When Zn5In2O8 (space group I-4m2, #119) is calculated with DFT (r2SCAN), the volume per atom is 13.5 Å3/atom.
When AlBrI2 (space group P-1, #2) is calculated with HSE06+D3, the volume per atom is 42.9 Å3/atom.
We ran DFT (PBEsol) on Ag2CdSnTe4 (space group I-42m, #121) (uniaxially strained by +2% along [001]) and found that its volume per atom is 32.9 Å3/atom.
As measured, Rh (Fm-3m) at ambient pressure has a volume of 13.75 Å³/atom (diffraction). We ran DFT (r2SCAN) on Rh (space group R-3m) (at 4.5 GPa) and found that its volume per atom is 13.6 Å3/atom.
We ran PET-OMAD-S (machine-learned potential) on Co4P4Se3S (space group R3) (+3% biaxial strain in the (11-20) plane) and found that its volume per atom is 14.3 Å3/atom.
Measurements on unstrained RbF (Fm-3m) find a volume of 22.43 Å³/atom (diffraction). We ran PET-OMAD-S+D3(BJ) (machine-learned potential) on rock-salt RbF (space group Fm-3m) (+2% uniaxial strain along [001]) and found that its volume per atom is 21.5 Å3/atom.
When ZrNbCu2Sn4 (space group Cmm2) (P4mm order) is calculated with SevenNet-0 (machine-learned potential), the volume per atom is 20.0 Å3/atom.
When UPtSn (F-43m) is measured, the volume is 24.14 Å³/atom (diffraction). We ran DFT (PBEsol) on UPtSn (space group F-43m) and found that its volume per atom is 23.6 Å3/atom.
We ran DFT (r2SCAN) on BeCd6Se7 (space group R3) and found that its volume per atom is 26.8 Å3/atom.
In experiments on C8H4N2O2 (P21/c), the volume is 10.21 Å³/atom (173 K, diffraction). When C8H4N2O2 (space group P21/c, #14) is calculated with r2SCAN+D3(BJ), the volume per atom is 10.5 Å3/atom.
We ran mBEEF on ordered In0.25Al0.75P0.75As0.25 (space group P3m1, #156) and found that its volume per atom is 22.3 Å3/atom.
We ran r2SCAN+rVV10 on Bi2Se2S (space group R3m, #160) and found that its volume per atom is 28.1 Å3/atom.
We ran EAM (force field) on Mg3WPd12 (space group P4/mmm, #123) and found that its volume per atom is 16.0 Å3/atom.
As measured, Mg2GeO4 (Fd-3m) has a volume of 10.01 Å³/atom (diffraction). We ran DFT (LDA) on Mg2GeO4 (space group I4/mmm, #139) and found that its volume per atom is 10.1 Å3/atom.
When TiMo5Ir2 (space group P-4m2, #115) (uniaxially strained by +1.5% along [100]) is calculated with DFT (PBEsol), the volume per atom is 15.2 Å3/atom.
When RbK2Cu3P2 (space group R-3m) is calculated with DFT (PBEsol), the volume per atom is 22.9 Å3/atom.
When CuSc (Pm-3m) is measured, the volume is 17.26 Å³/atom (diffraction). We ran MACE-MPA-0 (machine-learned potential) on B2 CuSc and found that its volume per atom is 17.3 Å3/atom.
We ran hybrid DFT (HSE06) on AgCu3Sn3 (space group I4mm, #107) and found that its volume per atom is 19.0 Å3/atom.
We ran DFT (PBEsol) on Ru2NiAl (space group Fm-3m, #225) (+1% (001) biaxial strain) and found that its volume per atom is 12.7 Å3/atom.
In experiments on C36H30N4 (P-1) at ambient pressure, the volume is 10.29 Å³/atom (296 K, diffraction). When C36H30N4 (space group P-1, #2) (under 2 GPa pressure) is calculated with r2SCAN+D3(BJ), the volume per atom is 8.4 Å3/atom.
We ran HSE06+D3 on C16H4F6P2Se2 (space group P-1, #2) (under 1.5 GPa pressure) and found that its volume per atom is 11.9 Å3/atom.
When AuSi4 (space group Ccce) is calculated with DFT (LDA), the volume per atom is 15.8 Å3/atom.
When ZnSnSb2 (space group I-42d, #122) is calculated with DFT (r2SCAN), the volume per atom is 31.5 Å3/atom.
In experiments on WO3 (P21/c), the volume is 13.24 Å³/atom (diffraction). We ran PET-OMAD-S (machine-learned potential) on WO3 (space group P-421m) and found that its volume per atom is 13.9 Å3/atom.
When MgTaCo6 (space group P4/mmm, #123) is calculated with BLYP, the volume per atom is 12.7 Å3/atom.
When Fe3Ni (space group Immm) (at 2 GPa) is calculated with DFT (PBEsol), the volume per atom is 11.0 Å3/atom.
When Y2Cu4As5 (space group I4/mmm, #139) is calculated with DFT (PBEsol), the volume per atom is 17.2 Å3/atom.
We ran PET-OMat-S (machine-learned potential) on LiAgPbSe2 (space group P2/c, #13) and found that its volume per atom is 25.5 Å3/atom.
When C2H3P (space group Cmc21, #36) (under 4.5 GPa pressure) is calculated with r2SCAN+rVV10, the volume per atom is 9.9 Å3/atom.
When ordered In0.125Ga0.875Se0.625S0.375 (space group P3m1, #156) (-4.5% (0001) biaxial strain) is calculated with HSE06+D3, the volume per atom is 22.8 Å3/atom.
We ran DFT (r2SCAN) on PbCdSn2Se4 (space group Cmmm, #65) and found that its volume per atom is 26.7 Å3/atom.
We ran DFT (r2SCAN) on Ni3Pt9Al4 (space group Amm2, #38) and found that its volume per atom is 13.9 Å3/atom.